Calculated properties

NbSe₂ [#194], two-dimensional (2D) nanosheet, 3 layers
functional: DFT-LDA
average DOS within approximately ±0.2 eV of the Fermi level: 0.913 states/eV per atom

Ni₂B [#140], Cu_Ni, 1 in 16
functional: r2SCAN meta-GGA
average DOS within approximately ±0.4 eV of the Fermi level: 0.549 states/eV per atom

TaGeSi [P3212]
functional: PET-OMAD-S (machine-learned potential)
atomic volume: 15 A^3/atom

NbNO [#109]
functional: DFT-LDA
remark: doubtful: it includes the strain energy of another functional's geometry
formation enthalpy: -2.0 eV atom⁻¹

ordered Ga₀.₇₅Al₀.₂₅As (010) surface [#8], 6.1 Å film
functional: DFT (PBEsol)
remark: doubtful: it includes the strain energy of another functional's geometry
surface energy σ: 0.7 J m-2

PbCdTe2 [R-3m], (10-10) surface, 5.2 Å film
functional: r2SCAN meta-GGA
remark: doubtful: it includes the strain energy of another functional's geometry
surface energy σ: 0.3 J m-2

Cr₂CN [#164]
functional: r2SCAN meta-GGA
remark: doubtful: it includes the strain energy of another functional's geometry
formation enthalpy: -0.2 eV atom⁻¹

RbCd4As3 [C2/m]
functional: DFT (PBE)
atomic volume: 28 A^3/atom
observed: RbCd4As3 (R-3m): volume = 26.70 Å³/atom (200 K, diffraction)

AlAs, (110) slab, about 8 Å thick, with N for the outermost As
functional: BLYP
calculated VBM–CBM gap: 0.0 eV

Zr3Ge3N8 [R3], Sc substituting for Zr, 1 in 6
functional: DFT (PBEsol)
total magnetic moment per cell: 0.999 μ_B
largest single-site spin moment (m_max): 0.305 μ_B

ordered Hf₀.₂₅Zr₀.₅Ti₀.₂₅O₂ [#42], Cl_O (4-fold site), 1 in 16
functional: r2SCAN meta-GGA
unit-cell edge length a: 7.217 angstrom
lattice constant b: 7.439 angstrom
unit-cell edge length c: 10.82 angstrom
mean distance between the dopant and the closest atom: 2.544 angstrom
relative variation of the volume per atom: 8.711 %

ordered Hf₀.₇₅Zr₀.₂₅O₂ [#121], neutral Vac_Hf (site 1 of 2), 24-atom cell, from the pure elements
functional: DFT-LDA
remark: doubtful: it includes the strain energy of another functional's geometry
E_form: 13.9 eV